DFT results

Within SOGGA11, RhMn3Se8 (rhodium manganese selenide) (space group P-3m1) is found to have a calculated VBM–CBM gap of 0.00 eV.

nickel(II) dicyanamide (NiC4N6) (space group P42/mnm) was studied in RS-DDH, where its calculated largest gap near EF equals 5.526 eV, its calculated energy of the lowest unoccupied state relative to the highest occupied state equals 5.526 eV and its largest atomic spin magnetic moment equals 1.751 μB. Experiment gives NiC4N6 (Pnnm) an ordered moment of 2.21 μB (for Ni, neutron powder diffraction).

A tellurium atom occupying a copper lattice site in copper metasilicate (CuSiO3) (space group Pmma) (1 in 8) was studied in rVV10 (remark: not the ground state), where its cell length a equals 9.289 angstrom, its b lattice parameter equals 2.894 angstrom, its unit-cell parameter c equals 4.652 angstrom, its ⟨dNN⟩ (dopant site, 4-fold coordination) equals 2.064 angstrom and its volume change per atom equals 5.825 %.

Ba2PI (11-20) (space group R-3m) (4.7 Å film) was studied in GGA-PBEsol, where its valence band maximum below the vacuum level equals 3.05 eV.

Within r²SCAN, a (010) surface slab of Ni3AsS (about 13 Å thick (on the ordered crystal's own axes), with Se for the outermost S) is found to have an average DOS within approximately ±0.2 eV of the Fermi level of 0.722 states/eV per atom.

Within PET-OMAD-S (machine-learned potential), a neutral silver-on-aluminum antisite (next to 2 Ag, 6 Al and 4 Cu) in Ag-Cu-Al compound Ag2CuAl2 (space group Imm2) (35-atom cell, from the pure elements) is found to have a formation enthalpy of 0.37 eV.

Within r²SCAN, Cd substituting for Cu in RbCu4Se3 (space group P4/mmm) (1 in 16) is found to have an average DOS within approximately ±0.4 eV of the Fermi level of 0.405 states/eV per atom.

V substituting for Ta in TaNb3W3Mo (space group R3m) (1 in 4) was studied in HSE, where its substitution energy E_sub equals 0.17 eV.

A sheet of CdI2-type SiS2 (space group P-3m1) (2 layers) was studied in HISS, where its electron band mass equals 0.26 m₀.

Within r²SCAN, Sc6In2O (scandium indium oxide) (space group Fm-3m) is found to have an average DOS within approximately ±0.2 eV of the Fermi level of 1.097 states/eV per atom.

Cu2AgTaSSe3 (space group Cm) was studied in BEEF-vdW, where its calculated VBM–CBM gap equals 1.63 eV.

Si substituting for Bi in GeBi2Te4 (space group R-3m) (1 in 8) was studied in HSE (remark: doubtful: it includes the strain energy of another functional's geometry), where its substitution energy E_sub equals 1.40 eV.

W2Co3 (space group Fdd2) was studied in GGA-PBEsol, where its formation energy equals 0.04 eV per atom.

Within r²SCAN, the (11-20) surface of Ti4SiC2S (space group P-6m2) (6.2 Å film) is found to have a surface energy σ of 2.37 J/m2.

Within r²SCAN, a neutral Ga vacancy (site 3 of 4) in Ga6PAs5 (space group R3) (24-atom cell, from the pure elements) (remark: doubtful) is found to have a formation enthalpy of 3.86 eV.

Substitutional lanthanum in α-titanium (1 in 36) was studied in r2SCAN+SOC, where its average DOS within approximately ±0.4 eV of the Fermi level equals 1.179 states/eV per atom.

The (10-10) facet of Mg2Ni3As (magnesium nickel arsenide) (space group P63/mmc) (8.6 Å film) was studied in HSE, where its average DOS within approximately ±0.2 eV of the Fermi level equals 0.307 states/eV per atom.

The (001) facet of manganese(II) hexafluorotitanate (MnTiF6) (space group Fm-3m) (7.9 Å film) was studied in PBEsol+SOC (remark: doubtful: it includes the strain energy of another functional's geometry), where its surface energy σ equals 0.24 J/m2.

Within HISS, a free-standing 2D crystal of GaAlSeS (space group P-3m1) (4 layers) is found to have an E_vac − E_CBM of 4.33 eV.

A neutral missing aluminum atom (next to 4 Al, 4 Pt and 4 W) in W-Pt-Al compound WPtAl (space group I-4m2) (24-atom cell, from the pure elements) was studied in r2SCAN+rVV10 (remark: doubtful: it includes the strain energy of another functional's geometry), where its formation enthalpy equals 2.78 eV.

A neutral missing silicon atom (site 5 of 7) in Ti3WGeSi7 (space group P2) (36-atom cell) was studied in r²SCAN, where its average DOS within approximately ±0.4 eV of the Fermi level equals 0.353 states/eV per atom.

Sc3BiC (scandium bismuth carbide) (space group R-3m) was studied in HSE, where its V/N equals 18.8 Å3/atom.

Within HSE, a lead atom occupying an aluminum lattice site in SrAl2P2 (strontium aluminum phosphide) (space group P63/mmc) (1 in 12) is found to have a calculated energy of the lowest unoccupied state relative to the highest occupied state of 0.000 eV.

Ta5VCN5 (space group P3m1) was studied in r2SCAN+rVV10+SOC, where its average DOS within approximately ±0.4 eV of the Fermi level equals 0.283 states/eV per atom.

Within r²SCAN, the (10-10) facet of Ni-Au-Sn compound NiAuSn6 (space group R-3) (9.2 Å film) is found to have a work function φ of 4.12 eV.

A neutral missing molybdenum atom (next to 2 S, 2 Se and 2 Te) in Mo3S3Se2Te (space group P1) (36-atom cell) was studied in r2SCAN+rVV10, where its total magnetization of the cell equals 2 μB and its largest atomic spin magnetic moment equals 0.312 μB.

Within GGA-PBEsol, Li substituting for Al in MoSi2-type Au2Al (space group I4/mmm) (1 in 9) is found to have an average DOS within approximately ±0.4 eV of the Fermi level of 0.240 states/eV per atom.

Within r²SCAN, Ge substituting for Al in AlB2As3 (space group I-4m2) (1 in 9) is found to have a substitution energy E_sub of 1.87 eV.

the Pd-Co-Cu-In compound Pd2CoCuIn8 (space group I4/mmm) was studied in MS-B86bl, where its V/N equals 20.9 Å3/atom.

CuAuInAlTe4 (space group I-4) was studied in HSE, where its calculated VBM–CBM gap equals 0.80 eV.

the Fe-Co-Pt compound Fe5CoPt4 (space group Pmmm) was studied in HSE, where its total magnetic moment per atom equals 2.00 Bohr magnetons per atom.

Within TM, V substituting for W in WTi3C4 (space group I4/mmm) (1 in 4) is found to have an average DOS within approximately ±0.4 eV of the Fermi level of 0.303 states/eV per atom.